{"formula": "Na3TaTe4", "sg": "I-43m", "xc": "r²SCAN+rVV10", "ΔE_f [eV per atom]": -0.74}
{"formula": "chalcopyrite CdSiAs2", "xc": "HSE06 hybrid DFT", "atomic volume [Å3/atom]": 24.0}
{"formula": "AcZn3N3", "sg": "P63/m", "xc": "HSE06 hybrid DFT", "atomic volume [Å3/atom]": 15.4}
{"formula": "ThPI", "sg": "Pmmn", "xc": "r²SCAN+D4, averaged at 300 K", "average hole effective mass [m0]": 0.49}
{"formula": "BaCrS2Br", "sg": "P4/mmm", "xc": "r²SCAN+rVV10", "total magnetic moment per atom [Bohr magnetons per atom]": 0.00}
{"formula": "LiLaI2", "sg": "P-6m2", "xc": "r2SCAN meta-GGA", "total magnetic moment per atom [Bohr magnetons per atom]": 0.00}
{"formula": "InBN2", "sg": "R-3m", "xc": "r2SCAN meta-GGA", "hole effective mass in the heaviest direction [m0]": 1.028, "splitting between the top two valence bands at the VBM [eV]": 2.90}
{"formula": "Ba3UO6", "sg": "P21/c", "xc": "r2SCAN meta-GGA", "total magnetic moment per atom [Bohr magnetons per atom]": 0.00}
{"formula": "Zn2Pt3O8", "sg": "R-3m", "xc": "r2SCAN meta-GGA", "ρ [g/cm3]": 9.34, "E_coh [eV per atom]": 4.14}
{"formula": "hexagonal InGaO3", "sg": "P63/mmc", "xc": "r²SCAN+rVV10", "total magnetic moment per atom [Bohr magnetons per atom]": 0.00}
{"formula": "NaB2P2", "sg": "Pmm2", "xc": "DFT (PBEsol)", "ΔE_f [eV per atom]": -0.10}
{"formula": "Th2BiSb", "sg": "P4/mmm", "xc": "r2SCAN meta-GGA", "ΔE_f [eV per atom]": -0.91}
{"formula": "YScO3", "sg": "R3c", "xc": "r2SCAN meta-GGA", "remark": "without LO-TO splitting", "top zone-centre optical mode [cm⁻¹]": 649}
{"formula": "Ba8Ti3SiS16", "sg": "Pm", "xc": "an independent-particle absorption spectrum (r²SCAN, shifted to HSE06's gap)", "optical birefringence at 589 nm": 0.013, "n at 589 nm": 2.33, "computed absorption onset relative to the band gap [eV]": 0.08}
{"formula": "CuBe", "sg": "Cmcm", "xc": "r2SCAN meta-GGA", "ρ [g/cm3]": 6.24, "E_coh [eV per atom]": 3.91, "DOS at the Fermi level [per eV per atom]": 0.235}
{"formula": "Dion–Jacobson CsBiNb2O7", "xc": "HSE06 hybrid DFT", "high-frequency dielectric constant": 4.17, "lowest optical phonon frequency ω_opt(Γ) [cm⁻¹]": 35, "highest optical phonon frequency for q → 0 including the nonanalytic term [cm⁻¹]": 973}
{"formula": "RbGeBrF3", "sg": "P1", "xc": "r2SCAN meta-GGA", "Fröhlich hole–LO-phonon coupling constant α": 13.09, "mode-averaged longitudinal polar-optical phonon energy [meV]": 24, "electronic dielectric constant used for the polaron calculation": 2.65, "ε_static (polaron model input)": 6.6}
{"formula": "AlNb(CN2)4", "sg": "P2/c", "xc": "r²SCAN+D4", "ρ [g/cm3]": 2.50, "formation energy with respect to competing phases [meV/atom]": 132}
{"formula": "Sc2RuZn3", "sg": "R-3m", "xc": "anisotropic Eliashberg theory in PBEsol", "superconducting critical temperature T_c (anisotropic Migdal–Eliashberg) [K]": 0.4}
{"formula": "Ca3Zn2Ga2", "sg": "C2/m", "xc": "r²SCAN+rVV10", "total magnetic moment per atom [Bohr magnetons per atom]": 0.00}
{"formula": "P2-NaCoO2", "case": "temperature: 300", "expt.": "NaCoO2 (R-3m): thermal conductivity 37 W/(m K) (in the basal plane, 300 K)", "xc": "Boltzmann equation in PET-MAD, on a structure that the potential relaxed and DFT didn't", "mean LTC at 300 K (phonon Boltzmann equation, machine-learned force field) [W m-1 K-1]": 38.15, "lattice thermal conductivity along the most conductive direction at 300 K from the Boltzmann transport equation with a machine-learned potential [W m-1 K-1]": 51.79, "LTC in the most thermally resistive direction at 300 K from the phonon Boltzmann equation with MLIP force constants [W m-1 K-1]": 10.87, "κ_L,max/κ_L,min at 300 K (MLIP, BTE)": 4.77, "mean phonon thermal conductivity κ_ph at 300 K for isotopically pure material (Boltzmann transport, machine-learned force field) [W m-1 K-1]": 38.17, "average phonon linewidth-to-frequency ratio at 300 K from the Boltzmann transport equation with a machine-learned interatomic potential [%]": 0.8}
{"formula": "LuCl3", "sg": "Fm-3m", "expt.": "LuCl3 (C2/m): formation enthalpy -226 kcal/mol (298 K, critical evaluation of experiments)", "xc": "r²SCAN+rVV10", "ΔE_f [eV per atom]": -1.96}
{"formula": "P2Te4O13", "sg": "P21/c", "xc": "r²SCAN+D4", "static ε_r": 16.7}
{"formula": "TlNi2S3", "sg": "P-3m1", "xc": "r2SCAN meta-GGA", "high-frequency dielectric constant": 19.71, "lowest optical phonon frequency ω_opt(Γ) [cm⁻¹]": 43, "highest optical phonon frequency for q → 0 including the nonanalytic term [cm⁻¹]": 376}